With r2SCAN meta-GGA, we obtain for DyMn4O8 in #8 a volume per atom of 11.2 Å^3/atom.
Calculations on Cm2Zr3O9 in #1 with r2SCAN meta-GGA yield a volume per atom of 13.0 Å^3/atom.
With r2SCAN meta-GGA, we obtain for Gd3CuO6 in #2 a volume per atom of 13.4 Å^3/atom.
With r²SCAN+U, we obtain for Ba2CoO4 in #164 a volume per atom of 18.2 Å^3/atom. When Ba2CoO4 (P21/c) is measured, the volume is 16.64 Å³/atom (293 K, diffraction).
With GGA-PBE, we obtain for quadruple perovskite CaCu3V4O12 a volume per atom of 9.8 Å^3/atom. Measurements on it find a volume of 9.66 Å³/atom (diffraction).
Calculations on reidite (ZrSiO4) in I41/a with HSE06 hybrid DFT yield a volume per atom of 9.8 Å^3/atom. Measurements on it find a volume of 10.09 Å³/atom (diffraction).
With HSE06 hybrid DFT, we obtain for MoSi2N4 in P-6m2 a volume per atom of 11.9 Å^3/atom.
Calculations on Na2CoO3 in #12 with r²SCAN+U yield a volume per atom of 10.1 Å^3/atom.
Calculations on SrScCl5 in #14 with r2SCAN meta-GGA yield a volume per atom of 27.6 Å^3/atom.
Calculations on cubic barium zirconate in #221 with HSE06 hybrid DFT yield a volume per atom of 14.7 Å^3/atom. Experimentally, BaZrO3 (Pm-3m) has a volume of 14.73 Å³/atom (diffraction).
With r2SCAN meta-GGA, we obtain for VZn3 in #221 (no spin) a volume per atom of 13.5 Å^3/atom. When VZn3 (Pm-3m) is measured, the volume is 14.24 Å³/atom (diffraction).
Calculations on RbGdO2 in R-3m with r2SCAN meta-GGA yield a volume per atom of 17.7 Å^3/atom. Experiment gives it a volume of 17.79 Å³/atom (diffraction).
Calculations on Rb2CdP2O7 in #14 with r²SCAN+rVV10 yield a volume per atom of 17.0 Å^3/atom.
Calculations on CdZnCr4S8 in #216 with r2SCAN meta-GGA yield a volume per atom of 18.7 Å^3/atom.
Calculations on KFeSiO4 in P63 with r²SCAN+U yield a volume per atom of 15.4 Å^3/atom.
With r2SCAN meta-GGA, we obtain for HfTi2Ni9 in #194 a volume per atom of 11.8 Å^3/atom.